Simulation summary

With G₀W₀@r2SCAN, we obtain for orthorhombic SrPbO3 a theoretical G0W0 band gap of 1.63 eV. When it is measured, the band gap is 1.76 eV (optical).
With r2SCAN+rVV10, we obtain for Sc2PtSi [Amm2] a formation energy of -1.1 eV/atom.
With r²SCAN, we obtain for a neutral missing nitrogen atom (v(N)) in CaTi4N6 [Cmcm, #63] (N-rich limit) a formation energy E_f of 0.1 eV.
Calculations on Cu3Ta7O19 [P63/m, #176] with DD-RSH-CAM with spin-orbit coupling yield a theoretical DD-RSH-CAM minimum direct gap minus fundamental gap of 0.19 eV.
With HSE06, we obtain for CuIn3P2Te2 [P-4m2] a theoretical VBM–CBM gap of 0.8 eV.
Calculations on Pr3CoC4 [C2/m] with r²SCAN (remark: 4f moments left out) yield a magnetic moment of 0.0 μB per atom.
With HSE06, we obtain for Ag2InGaSe4 [I-4, #82] a theoretical VBM–CBM gap of 1.2 eV. In the lab, AgGa0.5In0.5Se2 (alloy, I-42d) shows a band gap of 1.4 eV (optical transmission edge).
With r²SCAN, we obtain for Sc17WMo3O36 [P1] (remark: the magnetic order is undecided) a maximum local moment m_max of 0.50 μ_B, a J_s of 0.05 T and a ferromagnetic stabilization energy relative to the lowest competing magnetic order of 0.0 meV per magnetic atom.